Simulation summary

elpasolite GaKRb2F6 by PBE -> average volume per atom 18.0 Å3/atom
scandium aluminum nitride Sc2AlN3 (space group Immm) by r2SCAN -> average volume per atom 10.5 Å3/atom
Sc2S2Se (space group I-4m2) by PBE -> average volume per atom 24.4 Å3/atom
magnesium cadmium selenide MgCd2Se3 (space group Imm2) by SCAN -> average volume per atom 27.7 Å3/atom
Ni3Fe intermetallic (space group Pmmn), biaxially strained by +1% in the (001) plane by EAM (force field) -> average volume per atom 10.7 Å3/atom; vs lab value: unstrained Ni3Fe (Pm-3m): volume 11.14 Å³/atom (diffraction)
chalcopyrite BeSiAs2 (space group I-42d) by SevenNet-l3i5 (machine-learned potential) -> average volume per atom 19.4 Å3/atom
As2O3 (diarsenic trioxide) (space group P-3m1) by r2SCAN -> average volume per atom 11.6 Å3/atom; vs lab value: As2O3 (P21/c): volume 15.74 Å³/atom (diffraction)
yttrium scandium nitride YScN2 (space group P4/mmm), [110] axis strained uniaxially by +1% by vdW-DF2 -> average volume per atom 14.0 Å3/atom